First-principles data

With DFT (PBEsol), we obtain for Fe2CoNi (Fm-3m) (at 12 GPa) an a-axis lattice constant of 5.528 Å, a density ρ of 9.016 g/cc, an average nearest-neighbor distance of 2.394 Å, a distance from iron to the closest atom in its first coordination shell of 2.394 Å, a longest Fe bond length in the first coordination shell of 2.394 Å and a volume change of -4.984 %.
Calculations on rock salt EuO (under uniaxial strain of +1% in the [111] direction) with DFT (PBE) yield an a-axis lattice constant of 5.065 Å, a density ρ of 8.586 g/cc, an average nearest-neighbor distance of 2.533 Å, a distance from europium to the closest atom in its first coordination shell of 2.533 Å, a longest Eu bond length in the first coordination shell of 2.533 Å and an average lateral strain of -0.255 %. Experimentally, unstrained EuO (Fm-3m) has a density of 8.197 g/cm³. Experimentally, unstrained EuO (rock salt, Fm-3m) has a = 5.144 Å (300 K).
With r2SCAN meta-GGA, we obtain for Sn2Pb2TeSSe2 (#123) an a-axis lattice constant of 4.357 Å, a c of 36.87 Å, a density ρ of 6.901 g/cc, an average nearest-neighbor distance of 3.009 Å, a distance from lead to the closest atom in its first coordination shell of 2.892 Å and a longest Pb bond length in the first coordination shell of 3.232 Å.
Calculations on HgLa4ZnSe8 (#82) ((001) biaxial strain, ε = -1%) with DFT (PBE) yield an a-axis lattice constant of 9.892 Å, a c of 9.180 Å, a density ρ of 5.374 g/cc, an average nearest-neighbor distance of 2.728 Å, a distance from mercury to the closest atom in its first coordination shell of 2.731 Å and a longest Hg bond length in the first coordination shell of 2.731 Å.
With DFT (PBE), we obtain for HgCdSTe (#25) an a-axis lattice constant of 4.465 Å, a unit cell dimension b of 4.475 Å, a c of 12.49 Å, a density ρ of 6.288 g/cc, an average nearest-neighbor distance of 2.701 Å and a distance from sulfur to the closest atom in its first coordination shell of 2.602 Å.
Calculations on an isolated sheet of ReMoV2S8 with DFT (PBE) yield an a-axis lattice constant of 6.324 Å, a unit cell dimension b of 11.00 Å, an average nearest-neighbor distance of 2.365 Å, a thickness between the outermost atoms of 3.051 Å, a distance from sulfur to the closest atom in its first coordination shell of 2.347 Å and a longest S bond length in the first coordination shell of 2.404 Å.
Calculations on SnCdGe2O7 (#5) ((001) biaxial strain, ε = -0.8%) with r2SCAN meta-GGA yield an a-axis lattice constant of 6.857 Å, a unit cell dimension b of 8.600 Å, a c of 4.902 Å, a density ρ of 5.732 g/cc, an average nearest-neighbor distance of 1.815 Å and a distance from tin to the closest atom in its first coordination shell of 2.039 Å.
With DFT-LDA, we obtain for coloradoite (HgTe) an a-axis lattice constant of 6.427 Å, a density ρ of 8.211 g/cc and an average nearest-neighbor distance of 2.783 Å. Experimentally, it has a = 6.461 Å (zinc-blende) and a density of 8.09 g/cm³ (cubic).
Calculations on TiMo2ReTe8 (P-6m2) with rev-vdW-DF2 yield an a-axis lattice constant of 3.606 Å, a c of 27.56 Å, a density ρ of 7.740 g/cc and an average nearest-neighbor distance of 2.736 Å.
Calculations on MnAs (Pnma) (-0.5% biaxial strain in the (001) plane) with DFT (PBEsol) yield an a-axis lattice constant of 5.393 Å, a unit cell dimension b of 3.356 Å, a c of 5.993 Å, a density ρ of 7.953 g/cc, an average nearest-neighbor distance of 2.331 Å and a distance from arsenic to the closest atom in its first coordination shell of 2.331 Å. When unstrained MnAs (hexagonal, P63/mmc) is measured, the density is 6.2 g/cm³ (X-ray diffraction).
With DFT (PBEsol), we obtain for Zr2BiKO6 (#38) (pressurized to 8 GPa) an a-axis lattice constant of 8.190 Å, a unit cell dimension b of 5.716 Å, a c of 5.811 Å, a density ρ of 6.428 g/cc, an average nearest-neighbor distance of 2.112 Å and an average nearest-neighbor distance at the 6-coordinate Zr site of 2.061 Å.
Calculations on FeB-type TiB ((001) biaxial strain, ε = +0.5%) with DFT-LDA yield an a-axis lattice constant of 6.041 Å, a unit cell dimension b of 3.023 Å, a c of 4.483 Å, a density ρ of 4.760 g/cc, an average nearest-neighbor distance of 2.058 Å and a distance from boron to the closest atom in its first coordination shell of 1.793 Å. Experiment gives TiB (Pnma) a = 6.12, b = 3.06, c = 4.56 Å (diffraction, on the paper's own axes). Experiment gives unstrained TiB (Pnma) a density of 4.57 g/cm³.
With PBE+D3(BJ), we obtain for AuLiI4 (#14) an a-axis lattice constant of 7.056 Å, a unit cell dimension b of 4.263 Å, a c of 14.29 Å, a density ρ of 6.167 g/cc, an average nearest-neighbor distance of 2.714 Å and a lattice angle β of the conventional cell of 117.0 °. In the lab, AuLiI4 (P21/c) shows a = 7.1, b = 4.339 Å (diffraction, on the paper's own axes).
With DFT (PBEsol), we obtain for Ni2AsBi (#187) ((0001) biaxial strain, ε = -1.5%) an a-axis lattice constant of 3.755 Å, a c of 5.327 Å, a density ρ of 10.24 g/cc, an average nearest-neighbor distance of 2.465 Å, a distance from arsenic to the closest atom in its first coordination shell of 2.474 Å and a longest As bond length in the first coordination shell of 2.474 Å.
Calculations on V2MnSr3O9 (#1) with PBE+U yield an a-axis lattice constant of 5.573 Å, a unit cell dimension b of 5.609 Å and a c of 7.758 Å.
With DFT (PBE), we obtain for NiOs3Sb3As5 (#6) ((001) biaxial strain, ε = -1%) an a-axis lattice constant of 5.563 Å, a unit cell dimension b of 3.139 Å, a c of 12.87 Å, a density ρ of 10.11 g/cc, an average nearest-neighbor distance of 2.505 Å and a distance from arsenic to the closest atom in its first coordination shell of 2.422 Å.
With DFT (PBEsol), we obtain for Si3Ge3N8 (#146) an a-axis lattice constant of 9.409 Å, a c of 5.778 Å, a density ρ of 4.658 g/cc, an average nearest-neighbor distance of 1.771 Å, a distance from silicon to the closest atom in its first coordination shell of 1.738 Å and a longest Si bond length in the first coordination shell of 1.793 Å.
Calculations on AlGa2InO6 (#8) with DFT (PBEsol) yield an a-axis lattice constant of 12.51 Å, a unit cell dimension b of 3.112 Å, a c of 5.874 Å, a density ρ of 5.613 g/cc, an average nearest-neighbor distance of 1.857 Å and a lattice angle β of the conventional cell of 102.6 °.
Calculations on CaSO4 (#216) with DFT (PBEsol) yield an a-axis lattice constant of 8.458 Å, a density ρ of 1.494 g/cc, an average nearest-neighbor distance of 1.595 Å, a distance from sulfur to the closest atom in its first coordination shell of 1.477 Å and a longest S bond length in the first coordination shell of 1.477 Å. Experiment gives CaSO4 (anhydrite, Cmcm) a density of 3 g/cm³ (from specific gravity).
With DFT (PBEsol), we obtain for MnRu3 (P63/mmc) an a-axis lattice constant of 5.294 Å, a c of 4.163 Å, a density ρ of 11.77 g/cc and an average nearest-neighbor distance of 2.560 Å.
Calculations on AlCuNi3 (#198) with DFT (PBE) yield an a-axis lattice constant of 6.152 Å.
With DFT (PBEsol), we obtain for CuKH3 (#140) (under uniaxial strain of -1.2% in the [110] direction) an a-axis lattice constant of 5.661 Å, a c of 6.956 Å, a density ρ of 3.149 g/cc, a distance from potassium to the closest atom in its first coordination shell of 2.672 Å, a longest K bond length in the first coordination shell of 2.831 Å and an average lateral strain of 0.682 %.
With DFT (PBE), we obtain for B2 NiGa (Pm-3m) an a-axis lattice constant of 2.919 Å, a density ρ of 8.570 g/cc and an average nearest-neighbor distance of 2.528 Å. Experimentally, NiGa (Pm-3m) has a = 2.892 Å (diffraction).
Calculations on Hf2ScRbO6 (#38) (pressurized to 2.5 GPa) with r2SCAN meta-GGA yield an a-axis lattice constant of 8.116 Å, a unit cell dimension b of 5.668 Å, a c of 5.906 Å, a density ρ of 7.131 g/cc, an average nearest-neighbor distance of 2.087 Å and a distance from hafnium to the closest atom in its first coordination shell of 2.011 Å.
With r2SCAN meta-GGA, we obtain for CsCl-type CsI (#221) (pressurized to 4 GPa) an a-axis lattice constant of 4.320 Å, a density ρ of 5.349 g/cc, an average nearest-neighbor distance of 3.742 Å, a distance from cesium to the closest atom in its first coordination shell of 3.742 Å, a longest Cs bond length in the first coordination shell of 3.742 Å and a volume change of -17.88 %. Measurements on CsI (CsCl structure, Pm-3m) at ambient pressure find a density of 4.509 g/cm³ (298 K, X-ray density, X-ray diffraction). Measurements on CsI (CsCl type, Pm-3m) at ambient pressure find a = 4.57 Å (298 K).
Calculations on SnZrPb2O6 (#38) with DFT (PBEsol) yield an a-axis lattice constant of 4.127 Å, a unit cell dimension b of 8.210 Å, a c of 8.303 Å, a density ρ of 8.503 g/cc, an average nearest-neighbor distance of 2.137 Å and a distance from oxygen to the closest atom in its first coordination shell of 1.993 Å.
Calculations on BC2N (#25) (under uniaxial strain of +4.5% in the [010] direction) with DFT (PBE) yield an a-axis lattice constant of 2.537 Å, a unit cell dimension b of 2.682 Å, a c of 3.621 Å, a density ρ of 3.291 g/cc, an average nearest-neighbor distance of 1.548 Å and a distance from carbon to the closest atom in its first coordination shell of 1.525 Å.
With DFT (PBE), we obtain for ZrSiC2 (#186) ((0001) biaxial strain, ε = +1.5%) an a-axis lattice constant of 3.363 Å, a c of 11.22 Å, a density ρ of 4.333 g/cc, an average nearest-neighbor distance of 1.991 Å, a distance from silicon to the closest atom in its first coordination shell of 1.903 Å and a longest Si bond length in the first coordination shell of 2.022 Å.
With PBE+U, we obtain for Gd2Ir5NiC2 (P4/mbm) an a-axis lattice constant of 9.320 Å and a c of 3.288 Å.
Calculations on 2H-WSe2 with PBE+D3(BJ) yield an a-axis lattice constant of 3.277 Å, a c of 12.77 Å, a density ρ of 9.553 g/cc, an average nearest-neighbor distance of 2.534 Å, a distance from tungsten to the closest atom in its first coordination shell of 2.534 Å and a longest W bond length in the first coordination shell of 2.534 Å. Experiment gives it a = 3.286 Å (2H) and a density of 9.35 g/cm³ (2H).
Calculations on TiHfY2O7 (#8) with DFT (PBE) yield an a-axis lattice constant of 26.04 Å, a unit cell dimension b of 3.734 Å, a c of 5.876 Å, a density ρ of 6.019 g/cc, an average nearest-neighbor distance of 1.995 Å and a lattice angle β of the conventional cell of 94.37 °.
With DFT (PBEsol), we obtain for Zn6S5Se (#156) ((0001) biaxial strain, ε = -1.5%) an a-axis lattice constant of 3.762 Å, a c of 18.94 Å, a density ρ of 4.518 g/cc, an average nearest-neighbor distance of 2.316 Å, a distance from sulfur to the closest atom in its first coordination shell of 2.301 Å and a longest S bond length in the first coordination shell of 2.319 Å.